| Compound | Space group | Case | Method | Volume [Å³ per atom] | experimental value |
|---|---|---|---|---|---|
| Ge4SSe3 | P4/mmm | - | SevenNet-l3i5 (machine-learned potential) | 22 | - |
| rhombohedral Be2KBO3F2 | R32 | uniaxial strain ∥ [11-20]: -0.8% | PBEsol | 12 | unstrained Be2KBO3F2 (R32): volume = 11.78 Å³/atom (diffraction) |